Compound  Symmetry  System  Method  Result  experimental value
Cd1 S1 Se1 Zn1  #156  -2.25% biaxial strain parallel to (0001)  DFT (PBEsol)  E(ε) − E(0) 7.403 meV/atom; mean biaxial stress (tension positive) -2.284 GPa  -
Ga9 Ni2 Sr1  #191  -  DFT (PBE)  lattice parameter along the a axis 8.003 Å; c 3.959 Å  -
Ba2 I2 O1  #65  uniaxial [010] strain of +2%, laterally clamped  AM05  calculated band gap 2.54 eV  -
yttrium(III) chloride (YCl3)  #148  at 1 GPa  PET-OMAD-S+D3(BJ) (machine-learned potential)  mean atomic volume 26.4 Å^3/atom  YCl3 (C2/m) at ambient pressure: volume 31.05 Å³/atom (diffraction)